Computed values

With DFT-r2SCAN, we obtain for PbSn3O8 [Cmmm] a formation energy per atom of -1.63 eV atom⁻¹.
Calculations on Fe4AlB6 [Cmmm] with DFT-r2SCAN yield a formation energy per atom of -0.12 eV atom⁻¹.
Calculations on ScW3N6 [P63/mcm] with DFT-r2SCAN yield a formation energy per atom of -0.89 eV atom⁻¹.
Calculations on Ca3Sc8In3S16 [P63/mmc] with r2SCAN+rVV10 yield a formation energy per atom of -1.98 eV atom⁻¹.
With DFT-r2SCAN, we obtain for MgCd2GeTe4 [I-4] a formation energy per atom of -0.46 eV atom⁻¹.
Calculations on AcVO4 [I41/amd] with DFT-r2SCAN yield a formation energy per atom of -3.29 eV atom⁻¹.
With HSEsol, we obtain for K2Gd2Y2O3NI5 [C2/m] a formation energy per atom of -2.36 eV atom⁻¹.
Calculations on sphalerite-type cadmium selenide with DFT-r2SCAN yield a formation energy per atom of -0.77 eV atom⁻¹. In experiments on CdSe (P63mc), the formation enthalpy is -144.4 kJ/mol, or -0.7483 eV/atom (298 K, third-law analysis of optical vapour pressures and published emf data).
With DFT-r2SCAN, we obtain for Ca3SbN [P63/mmc] a formation energy per atom of -1.28 eV atom⁻¹.
With DFT-r2SCAN, we obtain for Na2Ir3O8 [C2/m] a formation energy per atom of -1.09 eV atom⁻¹.
With DFT-r2SCAN, we obtain for Ag2BiCu4O8 [Cmmm] a formation energy per atom of -0.62 eV atom⁻¹.
With DFT-r2SCAN, we obtain for Li5Mo7N12 [Cmc21] a formation energy per atom of -0.77 eV atom⁻¹.
Calculations on Cs3Bi2Ta3O12 [P21/m] with r2SCAN+rVV10 yield a formation energy per atom of -2.45 eV atom⁻¹.
Calculations on W3MoS8 [P-6m2] with r2SCAN+D4 yield a formation energy per atom of -0.94 eV atom⁻¹.
Calculations on Ba2YAgO3Te [P4/nmm] with DFT-r2SCAN yield a formation energy per atom of -2.58 eV atom⁻¹.
With r2SCAN+rVV10, we obtain for WMoO6 [P21/c] a formation energy per atom of -2.21 eV atom⁻¹.
Calculations on Ba6ZnSnO2 [Amm2] with DFT-r2SCAN yield a formation energy per atom of -1.25 eV atom⁻¹.
With DFT-r2SCAN, we obtain for BaLa3Ru7IrB8 [P-1] a formation energy per atom of -0.55 eV atom⁻¹.
Calculations on Pd16BBi7 [P1] with DFT-r2SCAN yield a formation energy per atom of -0.21 eV atom⁻¹.
With r2SCAN+rVV10, we obtain for NaAl5Ge [P4/nmm] a formation energy per atom of -0.07 eV atom⁻¹.
With DFT-r2SCAN, we obtain for angelellite (Fe4O3(AsO4)2) a formation energy per atom of -1.53 eV atom⁻¹.
Calculations on CsVF6 [R-3] with DFT-r2SCAN yield a formation energy per atom of -3.13 eV atom⁻¹.
Calculations on RbGaH3 [P-62m] with DFT-r2SCAN yield a formation energy per atom of -0.28 eV atom⁻¹.
Calculations on TlNbSe2 [P-6m2] with r2SCAN+rVV10 yield a formation energy per atom of -0.82 eV atom⁻¹.